First-principles data

PtTe [R-3m] | DFT (LDA) | volume 22.0 Å³/atom; vs experiment: volume = 22.65 Å³/atom (diffraction)
half-Heusler TiCoSn | PET-OMat (a learned potential that was trained on PBE), at its own relaxed structure and not DFT's | volume 17.6 Å³/atom; vs experiment: volume = 17.97 Å³/atom (diffraction)
hexagonal LaBr$_3$ | PET-MAD (a learned potential that was trained on r2SCAN), at its own relaxed structure and not DFT's | volume 31.5 Å³/atom; vs experiment: volume = 30.98 Å³/atom (diffraction)
BaFeSi4O10 [P4/ncc] | optB86b-vdW | volume 14.4 Å³/atom; vs experiment: volume = 14.19 Å³/atom (diffraction)